PBE0 predicts that a V_{Cs}^0 center (9-fold site) in Cs3PSe7Sn (P-1) (24-atom cell) has a calculated largest eigenvalue gap in the neighborhood of the Fermi level of 1.690 eV, a calculated occupied-unoccupied gap of 1.276 eV, a M_tot per cell of 1 μB and a maximum local spin moment of 0.380 μB. In experiments on undoped Cs3PSe7Sn (triclinic, P-1), the band gap is 2.09 eV.
PBEsol gives α-cristobalite GeO2 (P4_12_12) a calculated largest eigenvalue gap in the neighborhood of the Fermi level of 3.379 eV and a calculated occupied-unoccupied gap of 3.379 eV. Measurements on GeO2 (rutile, P42/mnm) find a band gap of 4.68 eV (10 K, optical absorption).
PBE0 predicts that Ag2BaS2Se2Sn (C2) has a calculated largest eigenvalue gap in the neighborhood of the Fermi level of 1.837 eV and a calculated occupied-unoccupied gap of 1.837 eV.
PBEsol gives InAl4P4As (R3m) a calculated largest eigenvalue gap in the neighborhood of the Fermi level of 1.126 eV and a calculated occupied-unoccupied gap of 1.126 eV.
ωB97X gives AgNbO7Se2 (Cmcm) a calculated largest eigenvalue gap in the neighborhood of the Fermi level of 7.850 eV and a calculated occupied-unoccupied gap of 7.850 eV. Experiment gives AgNbO7Se2 (Cmcm) a band gap of 3.12 eV (powder, 295 K, diffuse reflectance).
r2SCAN gives a Br_{i}^0 center in Br2Li5N (Immm) (40-atom cell) a calculated largest eigenvalue gap in the neighborhood of the Fermi level of 1.849 eV and a calculated occupied-unoccupied gap of 0.650 eV.
HISS predicts that a Sb_{Co} center in B2CoO4 (C2/c) (25% Sb) (remark: not the ground state) has a calculated largest eigenvalue gap in the neighborhood of the Fermi level of 2.333 eV, a calculated occupied-unoccupied gap of 2.333 eV, a M_tot per cell of 8 μB and a maximum local spin moment of 2.650 μB.
HSE06 predicts that an Ag_{Mg} center in wurtzite-derived Mg2N3P (1 in 16) has a calculated largest eigenvalue gap in the neighborhood of the Fermi level of 3.388 eV, a calculated occupied-unoccupied gap of 0.959 eV, a M_tot per cell of 1 μB and a maximum local spin moment of 0.294 μB. Experimentally, undoped Mg2N3P (Cmc21) has a band gap of 5.0 eV (powder, diffuse reflectance).
MN15-L predicts that a V_{P}^0 center (site 1 of 2) in Al4AsP2Sb (I-4) (40-atom cell) (remark: doubtful) has a calculated largest eigenvalue gap in the neighborhood of the Fermi level of 0.298 eV.
HSE06 gives Ag3PSe4 (Pmn2_1) a calculated largest eigenvalue gap in the neighborhood of the Fermi level of 1.309 eV and a calculated occupied-unoccupied gap of 1.309 eV.
r2SCAN predicts that an Al_{Hg} center (site 1 of 2) in Hg2Te5Zn3 (Cm) (1 in 6) has a calculated largest eigenvalue gap in the neighborhood of the Fermi level of 0.814 eV and a calculated occupied-unoccupied gap of 0.000 eV.
vdW-DF3-opt1 predicts that an In_{Mg} center in MgP4Si2Zn (I-4) (1 in 5) has a calculated largest eigenvalue gap in the neighborhood of the Fermi level of 1.291 eV and a calculated occupied-unoccupied gap of 0.000 eV.
HSE06 gives a H_{i}^0 center in RbTe (P-62m) (36-atom cell) (remark: doubtful) a calculated largest eigenvalue gap in the neighborhood of the Fermi level of 0.926 eV.
PBEsol gives a neutral Mo vacancy (site 2 of 4) in MoO3 (P1) (32-atom cell) a calculated largest eigenvalue gap in the neighborhood of the Fermi level of 1.314 eV and a calculated occupied-unoccupied gap of 0.336 eV. Experimentally, undoped MoO3 (Pnma) has a band gap of 2.9 eV (crystalline).
HSE06 predicts that a Na_{Rb} center in H3O2Rb (Cmc2_1) (1 in 6) has a calculated largest eigenvalue gap in the neighborhood of the Fermi level of 5.831 eV and a calculated occupied-unoccupied gap of 5.831 eV.
PBEsol gives a neutral C-on-N antisite in ZnCN2 (R-3m) (32-atom cell) (remark: doubtful) a calculated largest eigenvalue gap in the neighborhood of the Fermi level of 1.480 eV and a calculated occupied-unoccupied gap of 0.000 eV. In the lab, undoped ZnCN2 (I-42d) shows a band gap of 4.32 eV (indirect gap).
DD-r²SCANH predicts that W2SeTe3 (P-3m1) has a calculated largest eigenvalue gap in the neighborhood of the Fermi level of 0.901 eV and a calculated occupied-unoccupied gap of 0.901 eV.
HISS gives a Sb_{Sn} center in HfMg4O8Sn (F-43m) (1 in 4) a calculated largest eigenvalue gap in the neighborhood of the Fermi level of 3.574 eV, a calculated occupied-unoccupied gap of 1.307 eV, a M_tot per cell of 1 μB and a maximum local spin moment of 0.147 μB.
PBEsol0 predicts that Fe substituting for S in GaS (R-3m) (1 in 26) has a calculated largest eigenvalue gap in the neighborhood of the Fermi level of 2.608 eV, a calculated occupied-unoccupied gap of 2.608 eV, a M_tot per cell of 2 μB and a maximum local spin moment of 2.961 μB. Experimentally, GaS (3-layer polytype, R-3m) has a band gap of 2.55 eV (film, room-temperature photoluminescence).
HSE06 gives As2Ba3P (P-62m) a calculated largest eigenvalue gap in the neighborhood of the Fermi level of 0.988 eV and a calculated occupied-unoccupied gap of 0.988 eV.
HSE06 predicts that a Te_{S} center (site 1 of 3) in Cu2S4SiZn (Pmn2_1) (1 in 16) has a calculated largest eigenvalue gap in the neighborhood of the Fermi level of 2.250 eV and a calculated occupied-unoccupied gap of 2.250 eV. In the lab, undoped Cu2S4SiZn (orthorhombic, wurtzite-derived, Pmn21) shows a band gap of 3.25 eV.
LDA predicts that BeTe4Zn3 (P3m1) has a calculated largest eigenvalue gap in the neighborhood of the Fermi level of 1.357 eV and a calculated occupied-unoccupied gap of 1.357 eV.
LDA gives a Zr_{W} center (site 2 of 2) in monoclinic O3W (P2_1/c) (1 in 8) (remark: doubtful: the moment doesn't fit the electron count, so bands are partly filled on this k-mesh) a calculated largest eigenvalue gap in the neighborhood of the Fermi level of 1.506 eV and a calculated occupied-unoccupied gap of 0.000 eV. In experiments on undoped O3W (P21/c), the band gap is 2.7 eV (indirect).
DD-PBE0 predicts that an Al_{Tl} center in AgCl6Li2Tl (R3) (1 in 4) has a calculated largest eigenvalue gap in the neighborhood of the Fermi level of 3.557 eV and a calculated occupied-unoccupied gap of 3.557 eV.
HISS predicts that Ni2O4Si (Fd-3m) has a calculated largest eigenvalue gap in the neighborhood of the Fermi level of 5.899 eV, a calculated occupied-unoccupied gap of 5.899 eV and a maximum local spin moment of 1.765 μB. In experiments on Ni2O4Si (Pnma), the ordered moment is 2.08 μB (for Ni, 2 K, neutron powder diffraction).
DD-PBE0 predicts that rocksaline MgMoN2 has a calculated largest eigenvalue gap in the neighborhood of the Fermi level of 1.120 eV and a calculated occupied-unoccupied gap of 1.120 eV.
HSE06 gives a Hg_{Na} center in Cl6Fr2NaTl (Fm-3m) (1 in 4) a calculated largest eigenvalue gap in the neighborhood of the Fermi level of 2.017 eV and a calculated occupied-unoccupied gap of 0.000 eV.
HSE06 gives GeN8Y6Zn (P-42m) a calculated largest eigenvalue gap in the neighborhood of the Fermi level of 1.478 eV and a calculated occupied-unoccupied gap of 1.478 eV.
LDA predicts that an O_{N} center (next to 1 Al, 2 Ga and 1 In) in Al2Ga5InN8 (C222) (1 in 16) has a calculated largest eigenvalue gap in the neighborhood of the Fermi level of 1.684 eV and a calculated occupied-unoccupied gap of 0.000 eV.
HSE06 gives a Ni_{Zn} center (site 1 of 2) in MgSe2Zn (Cm) (under +0.8% of biaxial strain in the (10-10) plane ({211} on the underlying cubic axes), 1 in 8) (remark: doubtful) a calculated largest eigenvalue gap in the neighborhood of the Fermi level of 1.959 eV.
HSE06 predicts that a B_{Si} center in Ag2BeS4Si (I-4) (1 in 5) has a calculated largest eigenvalue gap in the neighborhood of the Fermi level of 3.381 eV and a calculated occupied-unoccupied gap of 0.000 eV.
ωB97X gives a Ti_{Sn} center in Cu2S4SnZn (I-42m) (1 in 5) a calculated largest eigenvalue gap in the neighborhood of the Fermi level of 6.188 eV and a calculated occupied-unoccupied gap of 6.188 eV.